Simulation summary

Crystal, Symmetry, observed, Theory, Remark, Result
HfZr₃N₄Se₂, Cm, -, PBEsol, -, "average high-frequency dielectric constant 10.62; n_avg (long-wavelength limit, mean over directions) 3.259"
SiO2, P6322, SiO2 (P42/mnm): highest zone-centre phonon = 966.2 cm⁻¹ (Raman), r²SCAN, without LO-TO splitting, top zone-centre optical mode 1269 cm⁻¹